DFT results

At the r²SCAN level, zinc-blende GaSb (F-43m) (-2% biaxial strain in the (001) plane) shows an average volume per atom of 28.1 Å^3/atom.

According to HSE06, Nb₄Mn (I4/m) has a mean density of states in a window of roughly ±0.2 eV centred on E_F of 0.764 states/eV per atom.

At the TPSSh level, LiNbO3-type ZnTiO₃ (under uniaxial strain of -1.5% in the [0001] direction) shows a theoretical band gap E_g of 3.95 eV. Experiment gives unstrained ZnTiO3 (R-3) a band gap of 3.1 eV.

According to HSE06, MgZnO₂ (P4̄m2) (-4.5% (001) biaxial strain) has a theoretical minimum direct band gap of 3.396 eV. Experimentally, MgZnO2 (alloy, P63mc) has a band gap of 4.5 eV (film).

At the HSE06 level, NbCu₄ (I4/m) shows an average volume per atom of 13.1 Å^3/atom.

According to BEEF-vdW, Cd₆Zn₂SSe₇ (P3m1) (+4.5% (0001) biaxial strain) has a strain energy of 24.37 meV per atom and a ⟨σ_∥⟩ (tension positive) of 3.039 GPa.

At the HSE06 level, Pb₂HgS₃ (Cmcm) shows an average volume per atom of 25.1 Å^3/atom.

According to r2SCAN+rVV10, Pd₂Te₂IBr₃ (Pm) has a formation enthalpy of -0.55 eV/atom.

At the HSE06 level, AgCd₂AlS₄ (I4̄2m) (remark: doubtful) shows a harmonic mean of the directional hole effective masses of 1.260 mₑ.

At the PBEsol level, Sr3Cu2AgAs3 (R32) shows a formation enthalpy of -0.78 eV/atom.

According to r²SCAN, RbTlPdF₃Br (Pm) (+1% (001) biaxial strain) has a longest Rb bond length in the first coordination shell of 2.932 Å and a strain component in the direction normal to (001) of -0.751 %.

At the PBEsol level, Sr2Ag3Al (Cm) shows an average volume per atom of 24.4 Å^3/atom.